First-principles data

We ran MACE-MPA-0 (machine-learned potential) on Fe3Co2Ni7 (space group P-4m2) and found that its ΔHf is -0.07 eV per atom.
When VAg3Mg2O6 (space group #70) is calculated with PBE+U, the ΔHf is -1.70 eV per atom.
When AlGaIn2As4 (space group #8) is calculated with PBE+D3, the ΔHf is -0.32 eV per atom.
When Ni3RuGeSi3 (space group #6) is calculated with PET-OMat-S (machine-learned potential), the ΔHf is -0.45 eV per atom.
We ran PET-OMAD-S (machine-learned potential) on an isolated sheet of Ga2Tl2SSe3 and found that its ΔHf is -0.31 eV per atom.
When CoPtNi2Si4 (space group Pm) is calculated with r²SCAN, the ΔHf is -0.54 eV per atom.
When ScAgSe2 (space group #141) is calculated with PBE, the ΔHf is -1.03 eV per atom.
As measured, K3As (P63/mmc) has a formation enthalpy of -186.2 kJ/mol, or -0.4825 eV/atom (298 K). We ran LDA on K3As (space group P63/mmc) (remark: doubtful: it includes the strain energy of another functional's geometry) and found that its ΔHf is -0.37 eV per atom.
We ran PBE on TiSi4C5 (space group #160) (remark: doubtful: it includes the strain energy of another functional's geometry) and found that its ΔHf is -0.21 eV per atom.
When Al3Ga2P2As3 (space group #8) is calculated with PET-OMat-S (machine-learned potential), the ΔHf is -0.46 eV per atom.
We ran PET-OMat-S (machine-learned potential) on TaW2MoP4 (space group Amm2) and found that its ΔHf is -0.60 eV per atom.
We ran rev-vdW-DF2 on MoSeTe (space group #156) and found that its ΔHf is -0.44 eV per atom.
When NbBa2YO6 (space group #123) is calculated with PBEsol, the ΔHf is -3.06 eV per atom.
When Sb3N5 (space group #44) is calculated with LDA (remark: doubtful: it relaxed to a cell whose proportions differ from the given one's by over 8%), the ΔHf is 0.57 eV per atom.
We ran SevenNet-l3i5 (machine-learned potential) on In4SbAs3 (space group #215) and found that its ΔHf is -0.20 eV per atom.
We ran LAK on Nb3C2 (space group P63/mmc) (remark: doubtful: it includes the strain energy of another functional's geometry) and found that its ΔHf is -0.45 eV per atom.
When Mo3W (space group #123) is calculated with PET-OMat-S (machine-learned potential), the ΔHf is -0.01 eV per atom.
We ran PBE on PbZrBa2O6 (space group #123) and found that its ΔHf is -2.49 eV per atom.
We ran r²SCAN on cubic lead hafnate (space group #221) (remark: doubtful: it includes the strain energy of another functional's geometry) and found that its ΔHf is -2.83 eV per atom.
When InScCS (space group #156) is calculated with r²SCAN+rVV10, the ΔHf is -0.53 eV per atom.
In experiments on FePt (P4/mmm), the formation enthalpy is -45.9 kJ/mol (give or take 0.02). We ran r²SCAN on L10 iron platinum (space group #123) (remark: doubtful: it includes the strain energy of another functional's geometry) and found that its ΔHf is -0.33 eV per atom.
As measured, WC (P-6m2) has a formation enthalpy of -38 kJ/mol (298 K). When tungsten carbide (WC) (space group #63) is calculated with optB86b-vdW (remark: doubtful: it includes the strain energy of another functional's geometry), the ΔHf is 0.33 eV per atom.
We ran optB86b-vdW on TaZnSrO4 (space group #107) (remark: doubtful: it includes the strain energy of another functional's geometry) and found that its ΔHf is -2.50 eV per atom.
We ran SevenNet-l3i5 (machine-learned potential) on CdPbSe2 (space group #187) (remark: doubtful: it includes the strain energy of another functional's geometry) and found that its ΔHf is -0.35 eV per atom.